C7H3ClN2O2 (P-1), at 4.5 GPa by GW (G0W0@HSE06) → computed smallest valence-to-conduction band gap at the same k-point 5.239 eV
HfO3 (#63), under biaxial strain of -0.5% in the (010) plane by MS0 → computed smallest valence-to-conduction band gap at the same k-point 4.308 eV
LiH3O2 (C2/m), +1.5% biaxial strain in the (001) plane, other dimensions held by r²SCANh → computed smallest valence-to-conduction band gap at the same k-point 6.572 eV
Ga2BN3 (Imm2) by DD-RSH-CAM → computed smallest valence-to-conduction band gap at the same k-point 4.591 eV
Pb2HfZrO6 (Fm-3m), on the lattice of Pb2HfTiO6 by HISS → computed smallest valence-to-conduction band gap at the same k-point 4.032 eV, orientationally averaged effective hole mass (harmonic average) 0.429 m₀
HfSn3Se8 (P-3m1) by r²SCAN → computed smallest valence-to-conduction band gap at the same k-point 0.574 eV
C10H6S2 (#2), at 1 gigapascals by M05-2X → computed smallest valence-to-conduction band gap at the same k-point 5.607 eV
ordered Sr0.5Ca0.5CuAs (#164), uniaxial strain ∥ [0001]: -0.75% by rMS-RPBEl (remark: doubtful: the gap is so narrow that the bands may be crossed or inverted) → computed smallest valence-to-conduction band gap at the same k-point 0.458 eV
GeH4 (#15) by HSE → computed smallest valence-to-conduction band gap at the same k-point 2.124 eV
PbSnO3 (#140), under biaxial strain of +0.75% in the (001) plane by HSE → computed smallest valence-to-conduction band gap at the same k-point 3.531 eV, strain energy 1.096 meV atom⁻¹, average in-plane stress (σxx + σyy)/2 (tensile > 0) 1.962 GPa [measured: unstrained PbSnO3 (Fd-3m): band gap = 2.8 eV (powder, UV-vis diffuse reflectance)]
HgAl2Po4 (#82), under biaxial strain of +3% in the (001) plane, other dimensions fixed by HSE12s → computed smallest valence-to-conduction band gap at the same k-point 0.804 eV
Ti2N2S (#36), uniaxial strain ∥ [001]: +2% by GW (G0W0@r²SCAN) → computed smallest valence-to-conduction band gap at the same k-point 2.782 eV
C4H6O2S2 (#2) by HSE06+D3 → computed smallest valence-to-conduction band gap at the same k-point 3.924 eV, orientationally averaged effective hole mass (harmonic average) 5.852 m₀
SrPdP6 (#12) by HSE → computed smallest valence-to-conduction band gap at the same k-point 0.800 eV
TaOBr2I (#12) by evGW0@r²SCAN → computed smallest valence-to-conduction band gap at the same k-point 3.434 eV
zinc-blende MgTe, at 3 gigapascals by MGGAC → computed smallest valence-to-conduction band gap at the same k-point 4.541 eV [measured: MgTe (zincblende, F-43m) at ambient pressure: band gap = 3.4 eV (direct, low temperature)]
K5AuBi2 (#166) by TASK → computed smallest valence-to-conduction band gap at the same k-point 2.079 eV
Ga2S2Te (#109), uniaxial strain ∥ [100]: +1% by LAK → computed smallest valence-to-conduction band gap at the same k-point 2.845 eV
C6H8N2O2 (#14) by HSE12s → computed smallest valence-to-conduction band gap at the same k-point 3.374 eV
TlRbSn2O3 (R-3m) by rSCAN → computed smallest valence-to-conduction band gap at the same k-point 1.693 eV
C12H16HgN2S8 (#12) by rVV10 → computed smallest valence-to-conduction band gap at the same k-point 1.201 eV
RbCoO2 (#194) by r²SCAN → computed smallest valence-to-conduction band gap at the same k-point 1.789 eV
In5GaAlP7 (R3m), -2.4% biaxial strain in the (0001) plane by HSE → computed smallest valence-to-conduction band gap at the same k-point 1.592 eV
alpha-WCl6, [1-100], [11-20] shear strain component = +4.5% by N12-SX → computed smallest valence-to-conduction band gap at the same k-point 2.941 eV